Q: What does r²SCAN-L give for MgPt2Si2 (space group Cmcm) (using the MgNi2Si2 cell parameters)?
A: The mean density of states in a window of roughly ±0.4 eV centred on EF is 0.265 states/eV per atom.

Q: What does DFT (r2SCAN) give for Y2Pd6Al (space group C2/m)?
A: The atomic volume is 17.9 A^3/atom.

Task: estimate the DFT-PBEsol result for Co2Pt (space group Cmcm) (-3.6% [100] uniaxial strain, lateral dimensions fixed).
Answer: mean density of states in a window of roughly ±0.2 eV centred on EF 0.776 states/eV per atom, spin polarization around the Fermi energy -60.23 %, maximum spin magnetic moment on a single atom 1.710 Bohr magnetons, magnetocrystalline anisotropy per atom (positive favours an easy axis over an easy plane) 0.437 meV atom⁻¹, volumetric magnetocrystalline anisotropy Kmc (positive for easy axis, negative for easy plane) 6.010 MJ/m³ and orbital magnetic moment of the most magnetic element 0.049 Bohr magnetons

Q: What does PBEsol+D3(BJ) give for AlPSSe3 (space group P1)?
A: The calculated band gap Eg is 1.56 eV.

Task: estimate the MGGAC result for Br6LiOs (space group R-3m) (under an applied pressure of 1 GPa).
Answer: mean density of states in a window of roughly ±0.2 eV centred on EF 0.989 states/eV per atom

Q: What does DFT-PBEsol give for Al2Co2IrMn2Ni (space group Imma)?
A: The ρ is 9.225 g/cm³, the average nearest-neighbor distance is 2.480 angstrom, the a is 5.891 angstrom, the cell length b is 11.42 angstrom, the unit-cell parameter c is 5.699 angstrom and the avg. NN distance at the Ni site (8 neighbors) is 2.470 angstrom.

Task: estimate the rVV10 result for Al4Co3 (space group I4/mmm) (+1.5% (001) biaxial strain).
Answer: net magnetic moment μ 0.39 μB per atom

Task: estimate the DFT (r2SCAN) result for CdHg2S3 (space group Cc).
Answer: strong-absorption onset (α = 10 μm⁻¹) 2.101 eV, R at 589 nm 24.07 %, index of refraction n for 589 nm light 2.837, k (589 nm) 0.471, index of refraction n for 193 nm light 2.095 and k (193 nm) 1.673

Q: What does WC give for a sheet of WMoS3Te (+1.6% biaxial strain in its plane) (remark: doubtful)?
A: The valence band maximum below the vacuum level is 5.76 eV.

Q: What does PET-MAD-S 1.6+D3(BJ) (machine-learned potential) give for CdHgMgS3 (space group P3m1)?
A: The bulk modulus K is 59 GPa.

Task: estimate the DFT-PBEsol result for epsilon-tantalum nitride (space group P-62m).
Answer: mean density of states in a window of roughly ±0.2 eV centred on EF 0.097 states/eV per atom

Q: What does r²SCAN+D3(BJ) give for ClISr (space group C2/m)?
A: The shear modulus (VRH average) is 8.96 GPa, the Hill-averaged Young's modulus is 23.75 GPa and the Poisson's ratio (Hill) is 0.325.

Q: What does DFT (LDA) give for AlGaMn2 (space group P4/mmm) (remark: doubtful: it relaxed to a cell whose proportions differ from the given one's by over 8%)?
A: The calculated band gap Eg is 0.00 eV.

Q: What does r²SCAN+D3(BJ) give for Pt3SnTe8 (space group P-3m1) (+1% (0001) biaxial strain)?
A: The a is 4.109 angstrom, the unit-cell parameter c is 21.61 angstrom, the ρ is 9.064 g/cm³, the average nearest-neighbor distance is 2.781 angstrom, the smallest first-neighbour distance of tellurium is 2.707 angstrom and the maximum distance from Te to its first-shell neighbors is 3.463 angstrom.

Task: estimate the DFT-PBEsol result for Fe8MnNi3 (space group Pmmm) (using the MnFe8Pd3 cell parameters).
Answer: calculated band gap Eg 0.00 eV

Q: What does hybrid DFT (HSE06) give for CuHSe (space group Ama2)?
A: The calculated band gap Eg is 1.61 eV.

Q: What does DFT (LDA) give for D03 trimanganese silicide (remark: doubtful)?
A: The net magnetic moment μ is 0.26 μB per atom.

Q: What does PET-OMat-S (machine-learned potential) give for nickeline (NiAs) (space group P63/mmc)?
A: The atomic volume is 14.4 A^3/atom.
Experimentally, NiAs (P63/mmc) has a volume of 14.07 Å³/atom (diffraction).

Task: estimate the TASK result for Co3Ni (space group Pmmn).
Answer: mean density of states in a window of roughly ±0.2 eV centred on EF 0.573 states/eV per atom, spin polarization around the Fermi energy -63.64 % and maximum spin magnetic moment on a single atom 1.856 Bohr magnetons

Task: estimate the hybrid DFT (HSE06) result for C2HfN2W3 (space group C2/m).
Answer: heat of formation -0.32 eV atom⁻¹

Task: estimate the hybrid DFT (HSE06) result for Os9O10 (space group P-1) (on the lattice of Fe9O10).
Answer: calculated band gap Eg 0.00 eV

Q: What does r²SCAN+rVV10 give for Nb2Re2S7Te (space group Pm) (+1% uniaxial strain along [010])?
A: The electron effective mass m* is 1.77 m0.

Task: estimate the SevenNet-l3i5 (machine-learned potential) result for F6RhSn (space group R-3).
Answer: atomic volume 14.1 A^3/atom

Task: estimate the DFT-PBEsol result for Al2LaO6Y (space group Imm2) (under an applied pressure of 6 GPa).
Answer: atomic volume 10.2 A^3/atom

Task: estimate the OFR2 result for Ag4Al3La (space group R-3m) (remark: doubtful: it includes the strain energy of another functional's geometry).
Answer: heat of formation -0.20 eV atom⁻¹

Task: estimate the DFT-PBEsol result for Ge4SSnTe4 (space group R-3m) (under an applied pressure of 0.5 GPa).
Answer: atomic volume 25.0 A^3/atom

Task: estimate the PBEsol+SOC result for Cs2FeH4 (space group I4/mmm).
Answer: net magnetic moment μ 0.29 μB per atom

Q: What does SevenNet-l3i5 (machine-learned potential) give for Cu4Zn2SiGeS8 (space group Amm2)?
A: The heat of formation is -0.51 eV atom⁻¹.

Task: estimate the DFT (r2SCAN) result for Nb4InAlC2 (space group P-6m2).
Answer: mean density of states in a window of roughly ±0.2 eV centred on EF 0.420 states/eV per atom

Task: estimate the BEEF-vdW result for F6Fr2Ni (space group Fm-3m) (-0.75% (001) biaxial strain) (remark: doubtful).
Answer: electron effective mass m* 4.71 m0

Task: estimate the DFT (r2SCAN) result for Nb3Si2Sn2Ti (space group P-6m2).
Answer: mean density of states in a window of roughly ±0.4 eV centred on EF 0.504 states/eV per atom

Q: What does SOGGA give for Cu4Pt5Rh (space group P4/mmm) (remark: doubtful: it includes the strain energy of another functional's geometry)?
A: The heat of formation is -0.08 eV atom⁻¹.